compound	space group	system	theory	remark	result	measured
TaPd7	C2/m	-	HSE06 hybrid DFT	-	DOS within ~0.2 eV of EF 0.348 states/eV per atom	-
tetragonal lanthanum iron aluminum oxide (LaFeAl2O6)	P4/mmm	-	SCAN	not the ground state	DOS within ~0.2 eV of EF 0.095 states/eV per atom; spin polarisation in the vicinity of the Fermi level -99.47 %; max. atomic spin moment ms 3.961 μ_B	-
monoclinic Ni-Pd-In compound NiPd5In4	C2/m	using the NiAu5In4 cell parameters	r2SCAN meta-GGA	doubtful	DOS within ~0.2 eV of EF 0.425 states/eV per atom	-
rhombohedral In4BN4As	R3m	under 1 GPa pressure	DFT (PBEsol)	-	DOS within ~0.2 eV of EF 0.182 states/eV per atom	-
TaS2	-	sheet, -2.4% uniaxial strain in its plane, at right angles to a shortest lattice vector	r2SCAN meta-GGA	-	DOS within ~0.2 eV of EF 0.738 states/eV per atom; E_strained − E_unstrained 6.604 meV/atom; 2D uniaxial stress σ (positive in tension) -2.718 N/m	-
rhombohedral copper bismuth platinum oxide (CuBi2PtO6)	R3	-	WC	-	DOS within ~0.2 eV of EF 0.492 states/eV per atom; spin polarisation in the vicinity of the Fermi level -54.04 %; max. atomic spin moment ms 0.412 μ_B	-
MnP-type RuP	-	under 12 GPa pressure	optB88-vdW	-	DOS within ~0.2 eV of EF 0.512 states/eV per atom	-
Nb2CSb MAX phase	P63/mmc	-	SCAN	-	DOS within ~0.2 eV of EF 0.512 states/eV per atom	-
TiAl2	Cmmm	at 4.5 GPa	r2SCAN meta-GGA	-	DOS within ~0.2 eV of EF 0.391 states/eV per atom	-
Mo2Ir3Co3	Pm	+0.5% uniaxial strain along [100]	r2SCAN meta-GGA	-	DOS within ~0.2 eV of EF 0.468 states/eV per atom; spin polarisation in the vicinity of the Fermi level 15.86 %; max. atomic spin moment ms 1.440 μ_B; E_strained − E_unstrained 0.335 meV/atom; uniaxial stress σ (positive in tension) 1.877 GPa	-
tetragonal Ti-Au compound TiAu4	I4/m	ε_biax = +2% in the (001) plane, all other strains zero	HSEsol	doubtful: the average over energy may be far from the value at the Fermi level itself, and can even change the other way	DOS within ~0.2 eV of EF 0.327 states/eV per atom	-
tetragonal La	I4/mmm	-	WC	-	DOS within ~0.2 eV of EF 2.004 states/eV per atom; average electron speed at the Fermi level 3.998 10⁵ m/s	-
tetragonal PbMg4P2Sb2	P4/mmm	using the Mg4PbP2As2 cell parameters	DFT (PBEsol)	doubtful: the average over energy may be far from the value at the Fermi level itself, and can even change the other way	DOS within ~0.2 eV of EF 0.537 states/eV per atom	-
rhombohedral AsP3	R3m	(0001) in-plane biaxial strain of -0.75%	HSE06+D3(BJ)	-	DOS within ~0.2 eV of EF 0.109 states/eV per atom	-
tetragonal Ta-Hf compound Ta3Hf4	I4/mmm	-	DFT-LDA	-	DOS within ~0.2 eV of EF 1.667 states/eV per atom	-
Ge2CdBi2	I4/mmm	-	PBEsol+SOC	-	DOS within ~0.2 eV of EF 0.450 states/eV per atom	-
orthorhombic manganese boride (Mn2B3)	Cmcm	spin-unpolarized	HSE12s	-	DOS within ~0.2 eV of EF 0.287 states/eV per atom	-
Sr2AgGa	R3m	-	r2SCAN meta-GGA	-	DOS within ~0.2 eV of EF 0.727 states/eV per atom; average electron speed at the Fermi level 3.819 10⁵ m/s	-
Pt4Ni3Ga	I4/mmm	-	DFT-LDA	-	DOS within ~0.2 eV of EF 1.308 states/eV per atom; spin polarisation in the vicinity of the Fermi level -33.86 %; max. atomic spin moment ms 0.586 μ_B	-
monoclinic SnGe4C	Cm	-0.5% [001] uniaxial strain	r2SCAN meta-GGA	-	DOS within ~0.2 eV of EF 0.088 states/eV per atom; E_strained − E_unstrained 0.209 meV/atom; uniaxial stress σ (positive in tension) -0.541 GPa	-
Pd3Co	P63/mmc	+1.5% biaxial strain in the (0001) plane	DFT-LDA	-	DOS within ~0.2 eV of EF 1.460 states/eV per atom; spin polarisation in the vicinity of the Fermi level -75.52 %; max. atomic spin moment ms 2.116 μ_B	unstrained Pd3Co (phase not stated): ordered moment = 2 μB (for Co, neutron diffraction)
monoclinic Ti-Ni-Cu compound TiNiCu2	P2_1/m	(001) in-plane biaxial strain of -0.5%	r2SCAN meta-GGA	-	DOS within ~0.2 eV of EF 0.601 states/eV per atom; E_strained − E_unstrained 0.572 meV/atom; average of the two in-plane principal stresses (tension taken as positive) -1.445 GPa	-
CaMn2Sb2	P-3m1	-	r2SCAN meta-GGA	not the ground state	DOS within ~0.2 eV of EF 0.679 states/eV per atom; spin polarisation in the vicinity of the Fermi level -30.42 %; max. atomic spin moment ms 3.970 μ_B	ordered moment = 3.38 μB (for Mn, by neutron diffraction, on a powder, where another study found 2.8 μB)
Cr2MoVN4	P-6m2	-2.25% biaxial strain in the (0001) plane, other dimensions held	r2SCAN meta-GGA	-	DOS within ~0.2 eV of EF 0.435 states/eV per atom; E_strained − E_unstrained 23.57 meV/atom; average of the two in-plane principal stresses (tension taken as positive) -20.50 GPa	-